PBE gives Nb3WSi8 [Immm] an E_f of -0.43 eV/atom. In experiments on Ta2O5 (phase not stated), the electron affinity is 3.3 eV. HSE06@PBE gives the (100) surface of Ta2O5 [Pmmn] (9.7 Å film) a CBM depth below vacuum of 3.19 eV. PBE gives GaIn₂B₃N₃P₃ [P31m] a maximum zone-centre phonon frequency ω_max of the modelled cell of 873.0 cm-1. LDA predicts that the (110) face of CuAg [P4/nmm] (5.9 Å film) (remark: doubtful: the k-mesh, or the interpolation on it, may be too coarse) has a work function Φ of 4.93 eV. PBE predicts that PdAg₃ [Pm3̄m] has an atomic volume of 17.1 Å³ per atom. PBE predicts that the (001) face of rocksalt scandium(III) nitride (6.8 Å film) has a CBM depth below vacuum of 3.31 eV. r2SCAN predicts that a neutral indium-on-scandium antisite in ordered Sc₀.₅In₀.₅N [R3̄m] (under +1.6% of biaxial strain in the (0001) plane ({111} on the underlying cubic axes), 28-atom cell, from the pure elements) (remark: doubtful: it includes the strain energy of another functional's geometry) has an E_f of 4.61 eV. PBEsol predicts that the (112̄0) face of trigonal barium silicide (10.1 Å film) has a work function Φ of 3.14 eV. In the lab, MgGeN2 (Pna21) shows a band gap of 4.28 eV (film, optical transmittance). LDA predicts that the (100) surface of orthorhombic MgGeN2 [Pna21] (10.9 Å film) has a theoretical Eg (direct) of 1.483 eV. PBEsol gives CdHgSTe [R3m] an atomic volume of 29.5 Å³ per atom. Experimentally, NiTiGe (Pnma) has a = 6.244, b = 3.747, c = 7.147 Å (powder, experimental cell quoted from ICSD 53862, on the paper's own axes) and a density of 7.11 g/cm³ (NiTiSi type, 293 K, X-ray density, X-ray diffraction). LDA gives NiTiGe [Pnma] a unit-cell parameter a of 6.123 Å, a b-axis length of 3.676 Å, a cell parameter along the c axis of 7.010 Å, a mass per unit volume of 7.544 g/cm^3, an average distance from each atom to its closest neighbor of 2.403 Å and a closest atom–atom distance of 2.321 Å. PBE gives Hg₂As₃I [C2/c] an E_f of -0.11 eV/atom. r2SCAN gives a neutral Ni-on-Pt antisite in Hf2PtNiGe2 [P-4m2] (24-atom cell, from the pure elements) an E_f of 0.92 eV. r2SCAN+D3(BJ)-ATM gives bismuth incorporated on the platinum sublattice (next to 6 Se) in Pt₃S₂Se₄ [P3̄m1] (1 in 12) an electronic density of states near the Fermi level (within about 0.4 eV) of 0.194 states/eV per atom. PBE gives the (101̄0) face of Sn₂CuAu [P3̄m1] (14.7 Å film) (remark: doubtful) an electronic density of states near the Fermi level (within about 0.2 eV) of 0.386 states/eV per atom. PBE gives the (112̄0) face of antimony arsenide [R3m] (6.1 Å film) a CBM depth below vacuum of 4.41 eV. r2SCAN predicts that a neutral N vacancy (next to 2 Al, 1 Ga and 1 In) in In2GaAl3N6 [Cm] (36-atom cell) (remark: doubtful) has a net spin magnetization integrated over the cell of 0.259 Bohr magnetons and a maximum site-projected spin moment of 0.011 Bohr magnetons. SCAN predicts that BaSrC4N4S4 [C2] (remark: doubtful: it includes the strain energy of another functional's geometry) has an excess enthalpy over a mechanical mixture of C2/c BaC₂N₂S₂ and C2/c SrC₂N₂S₂ of 1.903 meV per atom. PBE gives the (001) face of AlAg [I4₁/amd] (12.5 Å film) an average distance from each atom to its closest neighbor of 2.858 Å, a distance between the top and bottom atomic planes of the slab of 10.53 Å and a closest atom–atom distance of 2.857 Å. rev-vdW-DF2 predicts that a sheet of Mo2S3Se [C2/m] (2 layers) has an IP of 5.85 eV. PET-MAD-S 1.6 (machine-learned potential) gives VTiGeSi₃ [C2] an atomic volume of 13.6 Å³ per atom. LDA predicts that a neutral Si vacancy in Ta2Si [I4/mcm] (24-atom cell) has a mean outward NN displacement Δr around the defect of -0.067 Å and a displacement d_max of the most displaced host atom of 0.075 Å. r2SCAN+D3(BJ) gives ReMo₂WS₈ [Pmm2] a unit-cell parameter a of 3.164 Å, a b-axis length of 12.31 Å and a cell parameter along the c axis of 5.500 Å. revPBE predicts that Cr₃VTe₆ [R3̄] has a magnetic moment per atom of 1.10 μB/atom.